DFT results

Q: What does HSE12s give for the ZnLaSi (11-20) surface [P63/mmc] (4.2 Å film)?
A: The density of states within about 0.2 eV of the Fermi energy is 0.847 states/eV per atom.

Q: What does PBEsol+SOC give for the HfMgSb (0 0 1) surface [P4/nmm] (22.0 Å film)?
A: The density of states within about 0.2 eV of the Fermi energy is 0.326 states/eV per atom.

Q: What does HSE06 hybrid DFT give for Ti2Cd2Tl3CsO8 [P-4]?
A: The formation energy per atom is -1.80 eV/atom.

Task: estimate the DFT (PBEsol) result for MoTiV2O8 [Cmm2].
Answer: bulk elastic modulus 227 GPa

Task: estimate the r2SCAN meta-GGA result for Pb at the As position (Pb_{As}) (site 4 of 6) in BaAs2 [Pc] (1 in 24).
Answer: lattice parameter a 6.620 Å, lattice constant b 12.92 Å, cell length c 8.185 Å, ⟨d_NN⟩ (dopant site, 2-fold coordination) 2.717 Å and per-atom volume change ΔV/V_0 1.944 %

Task: estimate the HISS result for Mn at the Ti position (Mn_{Ti}) (site 1 of 2) in Ti2ZrN3 [P-3m1] (8.33% Mn).
Answer: cell spin magnetic moment 3.719 Bohr magnetons and max. atomic spin moment m_s 4.027 Bohr magnetons

Task: estimate the PET-OMAD-S (machine-learned potential) result for MoTaN2 [P2].
Answer: Voigt–Reuss–Hill shear modulus 170.4 GPa, polycrystalline Young's modulus (Hill) 436.2 GPa, Poisson's ratio (Hill) 0.280, longitudinal sound velocity v_l (polycrystalline) 6.725 km s⁻¹, transverse elastic wave velocity in the polycrystal 3.719 km s⁻¹ and elastic-constant Debye temperature T_D 567.5 K

Task: estimate the HSE06 hybrid DFT result for In at the Zn position (In_{Zn}) in ZnAg3La4 [P4/mmm] (1 in 4).
Answer: energy of substitution -0.51 eV

Q: What does HISS+SOC give for GaIn4BAs6 [P1]?
A: The computed widest band gap in the vicinity of the Fermi level is 0.512 eV and the computed HOMO-LUMO energy gap ΔE_HL is 0.512 eV.

Task: estimate the r2SCAN meta-GGA result for the (101) surface of Zr5Ga3 [I4/mcm] (9.5 Å film).
Answer: work function 3.66 eV

Task: estimate the DFT (PBEsol) result for the PbRhZrLi (1 1 0) surface [F-43m] (11.5 Å film).
Answer: surface energy per unit area 1.59 J/m²

Q: What does HSE06 hybrid DFT give for Au at the Zn position (Au_{Zn}) in Zn6TaTi2 [P6/mmm] (1 in 18)?
A: The energy of substitution is -0.29 eV.

Task: estimate the r2SCAN+rVV10 result for a neutral S-site vacancy (V_{S}) (site 3 of 3) in NiZr4S8 [C2/m] (26-atom cell).
Answer: density of states within about 0.4 eV of the Fermi energy 0.401 states/eV per atom

Q: What does PET-OMat-S (machine-learned potential) give for a neutral S-site vacancy (V_{S}) (site 2 of 5) in MoW3S5Te3 [Pm] (24-atom cell, from the pure elements) (remark: doubtful: it includes the strain energy of another functional's geometry)?
A: The E_f is 3.11 eV.

Task: estimate the PET-OMat-S (machine-learned potential) result for Sr3CaAu8Al4 [Imm2].
Answer: transverse elastic wave velocity in the polycrystal 1.703 km s⁻¹ and elastic-constant Debye temperature T_D 197.1 K

Task: estimate the TM result for Co5Ru4 [I4/mmm] (remark: doubtful: it includes the strain energy of another functional's geometry).
Answer: formation energy per atom 0.19 eV/atom

Task: estimate the r2SCAN meta-GGA result for Ag5Zr [C2/m].
Answer: minimum interatomic distance 2.872 Å

Q: What does HISS give for the Ag2Au6Ge (0 1 0) surface [Cmmm] (14.1 Å film)?
A: The work function is 4.91 eV.

Q: What does HSE06 hybrid DFT give for Mn at the Ti position (Mn_{Ti}) (site 2 of 2) in Al3AgTi2 [P3m1] (1 in 8) (remark: doubtful: the cells may be in different spin or electronic states, so their differences needn't come from the stated change)?
A: The density of states within about 0.4 eV of the Fermi energy is 0.405 states/eV per atom.

Task: estimate the rMS-RPBEl result for Ag3Au [Cmcm].
Answer: density of states within about 0.2 eV of the Fermi energy 0.307 states/eV per atom

Q: What does HSE06 hybrid DFT give for cobalt(II) antimonate [P-31m] (remark: not the ground state)?
A: The computed band gap is 3.04 eV.
Experiment gives CoSb2O6 (P42/mnm) an optical gap of 1.82 eV (powder, UV-visible spectroscopy).

Q: What does r2SCAN+rVV10 give for the NiCo2Ir (11-20) surface [P-6m2] (7.8 Å film)?
A: The total magnetic moment per atom is 1.32 μB per atom.

Q: What does r2SCAN meta-GGA give for the dilithium oxide (1 1 0) surface [Fm-3m] (14.6 Å film)?
A: The surface energy per unit area is 1.09 J/m².

Q: What does DFT (PBEsol) give for the LuCsTe2 (11-20) surface [P63/mmc] (8.8 Å film)?
A: The ionisation energy is 4.29 eV.

Q: What does r2SCAN meta-GGA give for Cd at the In position (Cd_{In}) (3-fold site) in In2AgBa2 [C2/m] (1 in 12)?
A: The lattice parameter a is 12.79 Å, the lattice constant b is 5.326 Å, the cell length c is 10.31 Å, the ⟨d_NN⟩ (dopant site, 3-fold coordination) is 2.911 Å and the per-atom volume change ΔV/V_0 is -0.352 %.

Q: What does HISS give for Sr substituting for Gd in Gd4Sb3 [I-43d] (1 in 16)?
A: The density of states within about 0.4 eV of the Fermi energy is 0.266 states/eV per atom, the spin polarisation of the electronic states near the Fermi level is 88.22 %, the cell spin magnetic moment is 116 Bohr magnetons and the max. atomic spin moment m_s is 7.465 Bohr magnetons.

Q: What does HSE06 hybrid DFT give for Zn2AuPd5Ca8 [Fmm2] (remark: doubtful: it includes the strain energy of another functional's geometry)?
A: The formation energy per atom is -0.65 eV/atom.

Q: What does r2SCAN+SOC give for Ti at the Sc position (Ti_{Sc}) (site 3 of 4) in Al2GaSc4N7 [Cm] (1 in 12)?
A: The computed widest band gap in the vicinity of the Fermi level is 1.029 eV and the computed HOMO-LUMO energy gap ΔE_HL is 0.000 eV.

Task: estimate the HSE06 hybrid DFT result for PbSn3Se2Te2 [Imm2].
Answer: computed band gap 0.21 eV

Q: What does r2SCAN+rVV10 give for a neutral La-site vacancy (V_{La}) in Al4NiLaGe2 [R-3m] (32-atom cell)?
A: The density of states within about 0.4 eV of the Fermi energy is 0.325 states/eV per atom.

Task: estimate the HSE06 hybrid DFT result for a neutral As antisite on the Cr site (As_{Cr}) in Cr3Cu2AsS8 [R-3m] (28-atom cell).
Answer: cell spin magnetic moment 12.79 Bohr magnetons and max. atomic spin moment m_s 2.820 Bohr magnetons

Task: estimate the vdW-DF2 result for the Ni3Co (1 1 0) surface [P4/mmm] (5.2 Å film).
Answer: density of states within about 0.2 eV of the Fermi energy 1.527 states/eV per atom, spin polarisation of the electronic states near the Fermi level -76.96 % and max. atomic spin moment m_s 1.887 Bohr magnetons